Crystal & Space group & Case & Theory & Remark & Result & observed \\
\hline
lacunar spinel Nb$_{4}$GaS$_{8}$ & - & at 2 GPa & TM & - & cell volume per atom 18.6 Å3/atom & Nb4GaS8 (F-43m) at ambient pressure: volume 19.15 Å³/atom (50 K, diffraction) \\
K$_{3}$MnO$_{4}$ & I$\bar{4}$2m & - & TM & doubtful & reciprocal of the direction-averaged inverse hole effective mass 5.141 m0 & - \\
In$_{5}$AlP$_{5}$Sb & P3m1 & -1% uniaxial strain along [1-100] & GFN1-xTB (tight binding) & - & cell volume per atom 26.1 Å3/atom & - \\
MoNi$_{9}$As$_{2}$ & P4/mmm & - & DFT (r2SCAN) & - & cell volume per atom 11.4 Å3/atom & - \\
C2H4S2 & Pna21 & +0.75% shear strain between [010] and [100] & rVV10 & - & shear component of the stress tensor 0.020 GPa & - \\
C$_{2}$H$_{6}$Zn & P2$_{1}$/c & - & r2SCAN+D3(BJ) & - & m$_{e}$* 1.07 m0 & - \\
InGa$_{5}$AsSb$_{5}$ & P3m1 & +1.2% uniaxial strain along [0001] & DFT (r2SCAN) & - & a 4.327 Å; c lattice constant 21.47 Å; calculated density 5.473 g/cc; average distance from each atom to its closest neighbor 2.627 Å; shortest center-to-vertex distance in the Sb coordination polyhedron 2.657 Å; longest Sb–neighbour distance in the first coordination sphere 2.860 Å & - \\
Cd$_{7}$S$_{3}$Te$_{4}$ & R3m & - & SevenNet-0 (machine-learned potential) & without LO-TO splitting & ω$_{max}$(Γ) 253 cm⁻¹ & - \\
Ti$_{2}$W$_{3}$Ni & C2 & at 8 GPa & DFT (LDA) & - & DOS within ~0.2 eV of E$_{F}$ 0.984 states/eV per atom & - \\
Sc2Mn4SiGeC2 & Amm2 & +2.25% shear strain between [100] and [001] & r2SCAN+rVV10 & - & magnetic moment 0.69 Bohr magnetons per atom & - \\
trigonal CoPtNiSi₆ & P3m1, no. 156 & - & MACE-MPA-0 (machine-learned potential) & - & bulk modulus B$_{0}$ 162 GPa & - \\
Pt3Ag7 & C2/m & - & PET-OMAD-S (machine-learned potential) & - & cell volume per atom 16.0 Å3/atom & - \\